| formula | symmetry | case | method | remark | result | measured |
|---|---|---|---|---|---|---|
| Ni3Sb | Pm-3m | - | WC | - | DOS near E_F (about ±0.2 eV) 0.901 states/eV per atom; mean Fermi speed 2.718 10⁵ m/s | - |
| TaCo3 | Pmmn, orthorhombic | - | PBEsol+SOC | - | DOS near E_F (about ±0.2 eV) 1.157 states/eV per atom; largest atomic spin magnetic moment 1.011 μB; max. abs. orbital moment on a single atom 0.063 μB | - |
| V2NbMoSi4 | Pmm2 | - | DFT-PBEsol | - | enthalpy of formation -0.36 eV per atom | - |
| fluorite CaF2 | - | under +2.25% shear between [110] and [001] | SevenNet-l3i5 (machine-learned potential) | without LO-TO splitting | ω_max(Γ) 305 1/cm | unstrained CaF2 (fluorite, Fm-3m): highest zone-centre phonon 320 cm⁻¹ (Raman spectroscopy) |
| LiYLuF7 | Amm2, orthorhombic | - | HSE06+BSE | doubtful | E_b^exc of the direct-exciton ground state 3.549 eV; lowest dipole-allowed exciton energy 5.108 eV; 589 nm refractive index with excitonic contributions included 1.513 | - |
| B20 PtAl | - | -0.8% equibiaxial strain in (111) | DFT-HSE06 | without LO-TO splitting | ω_max(Γ) 355 1/cm | - |
| wurtzite Si0.5Ge0.5 | P63mc, hexagonal | +1.2% equibiaxial strain in (0001) | Tersoff (force field) | - | energy difference ΔE with respect to the unstrained lattice 3.766 meV/atom; avg. in-plane stress (+ = tension) 2.322 GPa | - |
| Cd2MgZn3Te6 | P1, triclinic | - | DFT-r2SCAN | - | static dielectric constant κ 10.1 | - |
| ordered LiBaP0.5As0.5 | P-6m2, hexagonal | - | DFT (LDA) | - | wavenumber of the lowest-lying optical phonon at the Brillouin zone centre (negative if imaginary) 63.85 1/cm | - |
| CsRbNaP | P63mc | - | SevenNet-l3i5 (machine-learned potential) | - | Voigt–Reuss–Hill shear modulus 8.08 GPa; VRH-averaged elastic modulus E 20.46 GPa; Γ-point frequency of the computational cell's topmost phonon branch 176.0 1/cm; formation energy referenced to the P63/mmc phases of Rb2NaP and Cs2NaP 5.306 meV/atom; VRH Poisson's ratio 0.266; longitudinal sound velocity v_l (polycrystalline) 2.879 km s⁻¹ | - |
| Rh3AgGa2 | P2/m, monoclinic | - | HISS | - | V/N 14.0 Å³ per atom | - |
| SrHfF6 | Fm-3m, cubic | initial structure: R-3 | DFT-r2SCAN | - | volumetric mass density 3.658 g/cm^3; mean nearest-neighbor separation 2.054 angstrom; cell parameter a 8.837 angstrom; minimum distance from Hf to any other atom 2.003 angstrom | - |
| LiAlS2 | P3m1, trigonal | - | DFT (LDA) | - | V/N 16.6 Å³ per atom | - |
| LuGa3Al2P6 | P3m1, trigonal | - | DFT-HSE06 | - | calculated energy band gap 1.74 eV | - |
| CaCd2ZnSe4 | R3m, rhombohedral | - | rMGGAC | - | calculated energy band gap 2.02 eV | - |
| Li6S2Se | I4/mmm, tetragonal | - | DFT-r2SCAN | doubtful | CBM effective mass 0.39 m₀ | - |
| Zr4RuCu | P4/mmm, tetragonal | - | DFT-PBEsol | - | incompressibility 132 GPa | - |
| HfV3N2 | Amm2, orthorhombic | fixed HfZr3N2 cell | DFT-r2SCAN | doubtful; without LO-TO splitting | ω_max(Γ) 423 1/cm | - |
| HfAg2 | P4/nmm | at 5 GPa | TM | - | V/N 17.8 Å³ per atom | - |
| La3InS6 | R3 | - | DFT-r2SCAN | - | volumetric mass density 4.343 g/cm^3; mean nearest-neighbor separation 2.716 angstrom; cell parameter a 7.185 angstrom; unit-cell parameter c 18.57 angstrom; mean distance between the lanthanum site and the 6 closest atoms 2.903 angstrom | La3InS6 (La3InS6 type, P21212): density 5.2 g/cm³ (single crystal, directly measured density) |
| Cs2PtF4Cl2 | I4/mmm, tetragonal | +2% [001] uniaxial strain, lateral dimensions fixed | DFT-r2SCAN | - | calculated smallest direct gap 2.413 eV | - |
| Al3PSb2 | P3m1 | -0.8% uniaxial strain along [0001] | DFT-r2SCAN | - | energy difference ΔE with respect to the unstrained lattice 0.624 meV/atom; σ (uniaxial, tension positive) -0.947 GPa | - |
| inverse perovskite Ti3InN | - | - | DFT-PBEsol | - | V/N 14.3 Å³ per atom | - |
| NiSn | P63/mmc, hexagonal | -1.5% strain applied along the [0001] axis | DFT (LDA) | - | calculated energy band gap 0.00 eV | - |
| 3R-CuAlO2 | - | +2% equibiaxial strain in (10-10) | r2SCAN-L | - | V/N 10.3 Å³ per atom | unstrained CuAlO2 (R-3m): volume 10.04 Å³/atom (diffraction) |
| Zr2Co2Ag | Immm | -0.75% biaxial strain in the (001) plane | DFT-r2SCAN | - | longest Ag bond length in the first coordination shell 2.611 angstrom; relative change in the (001) interplanar spacing 0.762 % | - |
| NaKPdC2 | P3m1 | - | DFT (LDA) | - | Voigt–Reuss–Hill shear modulus 17.92 GPa; VRH-averaged elastic modulus E 47.73 GPa; elastic constant C11 43.80 GPa; elastic constant C12 24.02 GPa; elastic constant C13 16.85 GPa | - |
| Ti4N | Pm-3m, cubic | - | DFT-HSE06 | doubtful: it includes the strain energy of another functional's geometry | enthalpy of formation -0.80 eV per atom | - |
| ordered Cs0.5Na0.5MgAs0.75P0.25 | I4mm, tetragonal | at p = 8 GPa | DFT-HSE06 | - | calculated smallest direct gap 1.766 eV | - |
| SrInAlGe2 | P3m1 | - | DFT-r2SCAN | - | DOS near E_F (about ±0.2 eV) 0.073 states/eV per atom | - |
| AsSe5F | P1, triclinic | - | r2SCAN+D3(BJ) | doubtful | CBM effective mass 0.77 m₀ | - |
| LaPd4Zn2 | I4/mmm, tetragonal | - | DFT-r2SCAN | - | calculated energy band gap 0.00 eV | - |